Calculated properties

- C4H6ON2S2 in P-1, No. 2: r2SCAN+rVV10 mean atomic volume 11.1 Å³/atom; vs experiment: volume = 11.99 Å³/atom (296 K, diffraction)
- ScMnAl4 in I4/mmm, No. 139: r²SCAN RMS Fermi velocity vF,rms 5.20 10⁵ m/s, ħω_p,a 4.26 eV, plasma frequency along the b axis 4.26 eV, unscreened plasma frequency along c 2.30 eV